First-principles data

CrPt6Au (space group No. 123), spins alternating (001) planes / DFT (PBEsol) / net moment: 0.00 μB/atom
MnFeSe2 (space group No. 115) / HSE06+D3(BJ) / net moment: 1.75 μB/atom
Ni7Sn (space group No. 187), -1.2% biaxial strain in the (0001) plane / SCAN+rVV10 / net moment: 0.46 μB/atom
FeMg6Ge2 (space group No. 189), -1.5% biaxial strain in the (11-20) plane / r2SCAN meta-GGA / net moment: 0.23 μB/atom
Mn2MoN (space group No. 187) / HSEsol / net moment: 1.45 μB/atom
AgNi (space group No. 123) / r2SCAN meta-GGA / net moment: 0.20 μB/atom
KRhF6 (space group No. 148) / r2SCAN meta-GGA / net moment: 0.25 μB/atom
MnNiPt6 (space group I4/mmm) / r2SCAN meta-GGA / net moment: 0.79 μB/atom
Sc2ZrTiCo4 (space group No. 123), +3.6% biaxial strain in the (100) plane, other dimensions held / r2SCAN+rVV10 (remark: doubtful) / net moment: 0.28 μB/atom
C4H12Br4CuN2 (space group No. 15), at 12 GPa / HISS / net moment: 0.04 μB/atom
MgErNi4 (space group No. 216) / r2SCAN meta-GGA / net moment: 0.57 μB/atom
Rb2PuO2Cl4 (space group No. 12), +2.4% biaxial strain in the (001) plane / r2SCAN meta-GGA / net moment: 0.22 μB/atom
TaVTi2Se8 (space group P-1), on the lattice of TaVSn2Se8 / HSE06 hybrid DFT / net moment: 0.17 μB/atom
CaMnAsH (space group No. 129), at 10 GPa / v2-sregTM / net moment: 0.43 μB/atom
Sn2MnTe2F2 (space group P-4m2) / r2SCAN meta-GGA / net moment: 0.00 μB/atom
Zr2CoAs2 (space group No. 194) / r2SCAN meta-GGA / net moment: 0.18 μB/atom
V2TiWS8 (space group No. 25) / v2-sregTM / net moment: 0.12 μB/atom
Ta2TiWCo8 (space group No. 115), at 4 GPa / LAK (remark: doubtful) / net moment: 1.09 μB/atom
Sc4FeCo (space group P4/mmm) / PBEsol+SOC / net moment: 0.10 μB/atom
ZrNiAl-type GdPdAl / HSE06 hybrid DFT / net moment: 2.45 μB/atom
BaLaFeAsO6 (space group No. 8) / DFT (PBEsol) / net moment: 0.41 μB/atom
FeCo5Ga2 (space group No. 139), +2% uniaxial strain along [100], other dimensions held / r2SCAN meta-GGA / net moment: 1.35 μB/atom
CrS (space group No. 194), -1.2% biaxial strain in the (0001) plane / DFT-LDA / net moment: 0.00 μB/atom
Fe2CoGe (space group F-43m) / PBEsol+SOC / net moment: 1.25 μB/atom; vs experiment: saturation moment per atom = 1.25 μB (polycrystal, 5 K, SQUID magnetometry at 5 T)